BiAlO2Te (I4mm) / LDA / enthalpy of formation -1.50 eV per atom
titanium iridium silicide TiIrSi2 (#31) / PBE / enthalpy of formation -0.59 eV per atom
Sn4GeSe10 (P-3m1) / PBEsol+D3 (remark: doubtful: it includes the strain energy of another functional's geometry) / enthalpy of formation -0.35 eV per atom
CrB-type YbSi / optB88-vdW (remark: doubtful: it includes the strain energy of another functional's geometry) / enthalpy of formation -0.57 eV per atom [measured: formation enthalpy = -102.2 kJ/mol (298 K, Knudsen effusion mass spectrometry and weight loss)]
MoAs (P63/mmc) / PET-OMat-S (machine-learned potential) / enthalpy of formation -0.19 eV per atom
ordered PtS0.5Se1.5, nanosheet / PBEsol / enthalpy of formation -0.37 eV per atom
potassium manganese oxide K2Mn4O7 (#162) / PBE+U / enthalpy of formation -1.93 eV per atom
NiFe (Pm-3m) / r2SCAN (remark: doubtful: it includes the strain energy of another functional's geometry) / enthalpy of formation 0.05 eV per atom
PbGe5Si10 (P1) / PBEsol / enthalpy of formation 0.09 eV per atom
intermetallic RhCo2Ni (#156) / PBE / enthalpy of formation 0.05 eV per atom
intermetallic Cu3In5 (#6) / PBE (remark: doubtful: it includes the strain energy of another functional's geometry) / enthalpy of formation 0.10 eV per atom
lithium cadmium tin silicide Li2CdSnSi2 (#160) / PBE / enthalpy of formation -0.05 eV per atom
Al3N2As (#44) / PBEsol / enthalpy of formation -0.91 eV per atom
MgGeAs2 (#33) / PBE (remark: doubtful: it includes the strain energy of another functional's geometry) / enthalpy of formation -0.26 eV per atom
Ni3Cu3Sn2 (Amm2) / PW91 (remark: doubtful: it includes the strain energy of another functional's geometry) / enthalpy of formation -0.06 eV per atom
Ti2Ni2GeSi (Pmn21) / vdW-DF-C09 (remark: doubtful: it includes the strain energy of another functional's geometry) / enthalpy of formation -0.81 eV per atom
potassium sodium selenide K5NaSe3 (#189) / PBE / enthalpy of formation -0.93 eV per atom
lead zirconium niobium oxide Pb2ZrNbO6 (#99) / PBEsol / enthalpy of formation -2.31 eV per atom
YSb3Te6 (R3m) / LDA (remark: doubtful: it includes the strain energy of another functional's geometry) / enthalpy of formation -0.44 eV per atom
Na2S (P63/mmc) / PBE (remark: doubtful: it includes the strain energy of another functional's geometry) / enthalpy of formation -0.97 eV per atom [measured: Na2S (cubic, Fm-3m): formation enthalpy = -372 kJ/mol (298 K)]
layered perovskite Sr2MoO4 (I4/mmm) / PBE / enthalpy of formation -2.51 eV per atom
Pt2Cu3 (R-3m) / PET-OMat-S (machine-learned potential) / enthalpy of formation -0.05 eV per atom
Li2NaBi (Fm-3m) / PET-OMAD-S+D3(BJ) (machine-learned potential) / enthalpy of formation -0.58 eV per atom
tantalum molybdenum nitride TaMo3N4 (#164) / PET-OMat-S (machine-learned potential) / enthalpy of formation -0.60 eV per atom